According to MACE-MPA-0 (machine-learned potential), Hf2NbSc (space group Pmm2) has a G_VRH of 36.67 GPa, an isotropic Young's modulus in the Voigt–Reuss–Hill (VRH) scheme of 99.19 GPa, a ν (Hill average) of 0.352, a speed of sound (longitudinal, polycrystalline) of 4.090 km/s, a vt (polycrystal) of 1.953 km/s and a θD from the mean sound velocity of 235.7 K.
At the PBE level, HgSSeZn (space group R3m) shows a G_VRH of 20.11 GPa, an isotropic Young's modulus in the Voigt–Reuss–Hill (VRH) scheme of 53.57 GPa, an elastic stiffness c11 of 83.24 GPa, an elastic stiffness c12 of 38.67 GPa, an elastic stiffness c13 of 34.95 GPa and an elastic stiffness c33 of 96.00 GPa.
At the r2SCAN+rVV10 level, antifluorite Mg2Sn (space group Fm-3m) shows a G_VRH of 35.55 GPa, an isotropic Young's modulus in the Voigt–Reuss–Hill (VRH) scheme of 85.32 GPa, an elastic stiffness c11 of 87.94 GPa, an elastic stiffness c12 of 27.08 GPa, an elastic stiffness c44 of 39.45 GPa and a ν (Hill average) of 0.200. As measured, it has a shear modulus of 34.2 GPa (Voigt average from measured stiffnesses), a C11 of 82 GPa, a C12 of 20.8 GPa and a C44 of 36.6 GPa (sound velocities).
At the PET-OMat-S+D3(BJ) (machine-learned potential) level, Nb2P3Ta (space group Cm) shows a G_VRH of 119.2 GPa, an isotropic Young's modulus in the Voigt–Reuss–Hill (VRH) scheme of 299.5 GPa, a ν (Hill average) of 0.256, a speed of sound (longitudinal, polycrystalline) of 6.667 km/s, a vt (polycrystal) of 3.820 km/s and a θD from the mean sound velocity of 506.0 K.
According to SevenNet-l3i5 (machine-learned potential), Mn2PtZn (space group P4/mmm) has a G_VRH of 32.46 GPa, an isotropic Young's modulus in the Voigt–Reuss–Hill (VRH) scheme of 88.48 GPa and a max. Γ phonon freq. (computed cell) of 225.6 cm⁻¹.
At the PBE level, AlInN6Sc4 (space group C2/m) shows a G_VRH of 127.6 GPa, an isotropic Young's modulus in the Voigt–Reuss–Hill (VRH) scheme of 314.5 GPa, a ν (Hill average) of 0.232, a speed of sound (longitudinal, polycrystalline) of 8.569 km/s and a vt (polycrystal) of 5.060 km/s.
According to PBEsol, AlAsGaSb (space group R3m) (remark: doubtful) has a G_VRH of 30.71 GPa, an isotropic Young's modulus in the Voigt–Reuss–Hill (VRH) scheme of 78.37 GPa, an elastic stiffness c11 of 100.5 GPa, an elastic stiffness c12 of 39.38 GPa, an elastic stiffness c13 of 31.53 GPa and an elastic stiffness c33 of 119.0 GPa.
According to PBE+D3(BJ), diamond-cubic Si (space group Fd-3m) (at 8 GPa) has a G_VRH of 64.37 GPa, an isotropic Young's modulus in the Voigt–Reuss–Hill (VRH) scheme of 165.1 GPa, an elastic stiffness c11 of 189.7 GPa, an elastic stiffness c12 of 95.06 GPa and an elastic stiffness c44 of 79.12 GPa. Experimentally, Si (Fd-3m) has a shear modulus of 66.6 GPa (isotropic aggregate from single-crystal elastic data). Experimentally, Si (Fd-3m) at ambient pressure has a Young's modulus of 165 GPa, a C11 of 165.7 GPa (single crystal, 298 K, adiabatic), a C12 of 64 GPa (single crystal, 300 K) and a C44 of 79.5 GPa (single crystal).
At the PET-OMat-S (machine-learned potential) level, In7P6As (space group R3m) shows a G_VRH of 29.97 GPa, an isotropic Young's modulus in the Voigt–Reuss–Hill (VRH) scheme of 76.43 GPa, an elastic stiffness c11 of 103.3 GPa, an elastic stiffness c12 of 36.81 GPa, an elastic stiffness c13 of 29.94 GPa and an elastic stiffness c33 of 110.2 GPa.
According to PET-OMat-S (machine-learned potential), Ge4NbSc (space group I422) has a G_VRH of 41.40 GPa, an isotropic Young's modulus in the Voigt–Reuss–Hill (VRH) scheme of 105.7 GPa, an elastic stiffness c11 of 122.9 GPa, an elastic stiffness c12 of 66.01 GPa, an elastic stiffness c13 of 54.36 GPa and an elastic stiffness c33 of 115.3 GPa.
According to PET-OMat-S (machine-learned potential), Y3Ti3Al2C2 (space group P4mm) has a G_VRH of 61.07 GPa, an isotropic Young's modulus in the Voigt–Reuss–Hill (VRH) scheme of 150.9 GPa, an elastic stiffness c11 of 182.8 GPa, an elastic stiffness c12 of 42.41 GPa, an elastic stiffness c13 of 57.92 GPa and an elastic stiffness c33 of 172.5 GPa.
At the PET-OMat-S (machine-learned potential) level, AuCoSn2 (space group P3m1) shows a G_VRH of 31.59 GPa, an isotropic Young's modulus in the Voigt–Reuss–Hill (VRH) scheme of 84.81 GPa, an elastic stiffness c11 of 113.9 GPa, an elastic stiffness c12 of 69.31 GPa, an elastic stiffness c13 of 73.21 GPa and an elastic stiffness c33 of 160.8 GPa.
According to MACE-MPA-0 (machine-learned potential), Si9Sn5 (space group Imm2) has a G_VRH of 20.57 GPa and an isotropic Young's modulus in the Voigt–Reuss–Hill (VRH) scheme of 56.23 GPa.
According to MACE-MPA-0 (machine-learned potential), MgO2Zn (space group P3m1) has a G_VRH of 43.37 GPa, an isotropic Young's modulus in the Voigt–Reuss–Hill (VRH) scheme of 116.7 GPa, an elastic stiffness c11 of 194.4 GPa, an elastic stiffness c12 of 106.6 GPa, an elastic stiffness c13 of 90.53 GPa and an elastic stiffness c33 of 174.0 GPa.
At the r2SCAN level, hexagonal Gd2O3 (space group P-3m1) shows a G_VRH of 49.75 GPa, an isotropic Young's modulus in the Voigt–Reuss–Hill (VRH) scheme of 133.9 GPa, an elastic stiffness c11 of 248.6 GPa, an elastic stiffness c12 of 143.6 GPa, an elastic stiffness c13 of 98.86 GPa and an elastic stiffness c33 of 171.2 GPa. Measurements on Gd2O3 (C2/m) find a shear modulus of 58.8 GPa (polycrystal, room-temperature moduli extrapolated linearly to zero porosity). Measurements on Gd2O3 (phase not stated) find a Young's modulus of 124 GPa (ceramic, containing about 2% Tb, sintered at 1500 C).
At the PET-OMat-S (machine-learned potential) level, metacinnabar (HgS) shows a G_VRH of 17.30 GPa, an isotropic Young's modulus in the Voigt–Reuss–Hill (VRH) scheme of 46.21 GPa, an elastic stiffness c11 of 59.50 GPa, an elastic stiffness c12 of 40.67 GPa, an elastic stiffness c44 of 25.96 GPa and a ν (Hill average) of 0.336. Experiment gives it a C11 of 81.3 GPa (β, 300 K), a C12 of 62.2 GPa (β, 300 K) and a C44 of 26.4 GPa (β, 300 K).
According to PET-OMat-S+D3(BJ) (machine-learned potential), AlAs6Ga2In3 (space group P3m1) has a G_VRH of 29.05 GPa, an isotropic Young's modulus in the Voigt–Reuss–Hill (VRH) scheme of 74.98 GPa, an elastic stiffness c11 of 99.69 GPa, an elastic stiffness c12 of 43.16 GPa, an elastic stiffness c13 of 32.57 GPa and an elastic stiffness c33 of 121.9 GPa.
At the r2SCAN level, stannite Ag2S4SnZn shows a G_VRH of 17.96 GPa, an isotropic Young's modulus in the Voigt–Reuss–Hill (VRH) scheme of 49.14 GPa, a ΔE relative to Pmn21 of 8.36 meV/atom, a ν (Hill average) of 0.368 and a speed of sound (longitudinal, polycrystalline) of 4.237 km/s.
According to rigid-ion Morse (force field), Ba3O9SnZr2 (space group Cmmm) has a G_VRH of 99.75 GPa, an isotropic Young's modulus in the Voigt–Reuss–Hill (VRH) scheme of 250.5 GPa, a ν (Hill average) of 0.255, a speed of sound (longitudinal, polycrystalline) of 6.820 km/s, a vt (polycrystal) of 3.909 km/s and a θD from the mean sound velocity of 529.8 K.
According to PET-OMAD-S (machine-learned potential), Ge2PbSi (space group R3m) has a G_VRH of 19.63 GPa, an isotropic Young's modulus in the Voigt–Reuss–Hill (VRH) scheme of 52.42 GPa, an elastic stiffness c11 of 80.31 GPa, an elastic stiffness c12 of 39.80 GPa, an elastic stiffness c13 of 36.61 GPa and an elastic stiffness c33 of 89.80 GPa.
According to MACE-MPA-0 (machine-learned potential), HfTi5N6 (space group P-6m2) has a G_VRH of 173.0 GPa, an isotropic Young's modulus in the Voigt–Reuss–Hill (VRH) scheme of 426.3 GPa, an elastic stiffness c11 of 547.5 GPa, an elastic stiffness c12 of 152.6 GPa, an elastic stiffness c13 of 109.7 GPa and an elastic stiffness c33 of 550.2 GPa.
According to PET-OMAD-S (machine-learned potential), Fe2OTi4 (space group C2/m) has a G_VRH of 92.39 GPa, an isotropic Young's modulus in the Voigt–Reuss–Hill (VRH) scheme of 233.7 GPa, a ν (Hill average) of 0.265, a speed of sound (longitudinal, polycrystalline) of 6.962 km/s, a vt (polycrystal) of 3.937 km/s and a θD from the mean sound velocity of 558.7 K.
At the MACE-MPA-0 (machine-learned potential) level, CuIrTi6 (space group Pm-3) shows a G_VRH of 39.20 GPa, an isotropic Young's modulus in the Voigt–Reuss–Hill (VRH) scheme of 108.4 GPa, an elastic stiffness c11 of 201.8 GPa, an elastic stiffness c12 of 130.1 GPa and an elastic stiffness c44 of 41.63 GPa.
According to r2SCAN+rVV10, Se (space group P3_121) has a G_VRH of 11.19 GPa, an isotropic Young's modulus in the Voigt–Reuss–Hill (VRH) scheme of 28.41 GPa, a ΔE relative to P3221 of 0.00 meV/atom and a ν (Hill average) of 0.270. In the lab, it shows a shear modulus of 6.46 GPa (gray), a Young's modulus of 24 GPa and a Poisson's ratio of 0.27 (from measured elastic constants, ultrasonic).
According to SevenNet-l3i5 (machine-learned potential), AlBiO6ScY (space group R3) has a G_VRH of 58.68 GPa, an isotropic Young's modulus in the Voigt–Reuss–Hill (VRH) scheme of 154.8 GPa, an elastic stiffness c11 of 259.9 GPa, an elastic stiffness c12 of 138.7 GPa, an elastic stiffness c13 of 90.39 GPa and an elastic stiffness c33 of 172.9 GPa.
According to PET-OMat-S (machine-learned potential), Zr2VCo3Si3 (space group Amm2) has a G_VRH of 87.07 GPa and an isotropic Young's modulus in the Voigt–Reuss–Hill (VRH) scheme of 223.1 GPa.
According to PET-OMat-S (machine-learned potential), galena (PbS) (4 GPa) has a G_VRH of 27.84 GPa, an isotropic Young's modulus in the Voigt–Reuss–Hill (VRH) scheme of 73.23 GPa, an elastic stiffness c11 of 164.3 GPa, an elastic stiffness c12 of 17.02 GPa, an elastic stiffness c44 of 12.50 GPa and a ν (Hill average) of 0.315. Measurements on PbS (Fm-3m) at ambient pressure find a shear modulus of 34.3 GPa (isotropic-solid value), a Young's modulus of 68.95 GPa (polycrystal, resonant ultrasound spectroscopy), a C12 of 29.8 GPa (300 K), a C44 of 25 GPa (single crystal) and a Poisson's ratio of 0.28 (300 K, ultrasonic pulse-echo). Measurements on PbS (rock salt, Fm-3m) at ambient pressure find a C11 of 127 GPa (300 K).
According to SevenNet-l3i5 (machine-learned potential), Pr2TiCoO6 (space group Fm-3m) has a G_VRH of 38.46 GPa, an isotropic Young's modulus in the Voigt–Reuss–Hill (VRH) scheme of 105.5 GPa, an elastic stiffness c11 of 178.7 GPa, an elastic stiffness c12 of 116.9 GPa, an elastic stiffness c44 of 44.55 GPa and a ν (Hill average) of 0.372.
According to SevenNet-l3i5 (machine-learned potential), Mn3FeAs4 (space group Pm) has a G_VRH of 49.20 GPa, an isotropic Young's modulus in the Voigt–Reuss–Hill (VRH) scheme of 128.5 GPa, a ν (Hill average) of 0.306, a speed of sound (longitudinal, polycrystalline) of 4.793 km/s, a vt (polycrystal) of 2.536 km/s and a θD from the mean sound velocity of 349.2 K.
According to PET-OMat-S (machine-learned potential), Ge4Ni2PtRu (space group Pm) has a G_VRH of 60.42 GPa, an isotropic Young's modulus in the Voigt–Reuss–Hill (VRH) scheme of 159.7 GPa, a ν (Hill average) of 0.321, a speed of sound (longitudinal, polycrystalline) of 4.817 km/s, a vt (polycrystal) of 2.471 km/s and a θD from the mean sound velocity of 335.9 K.
According to PET-OMat-S (machine-learned potential), Co3Ga2Mn3N2 (space group Pmmm) has a G_VRH of 82.77 GPa and an isotropic Young's modulus in the Voigt–Reuss–Hill (VRH) scheme of 212.8 GPa.
At the PET-OMat-S (machine-learned potential) level, C2LuNb (space group R-3m) shows a G_VRH of 152.0 GPa, an isotropic Young's modulus in the Voigt–Reuss–Hill (VRH) scheme of 366.7 GPa, an elastic stiffness c11 of 406.9 GPa, an elastic stiffness c12 of 99.49 GPa, an elastic stiffness c13 of 122.0 GPa and an elastic stiffness c33 of 371.2 GPa.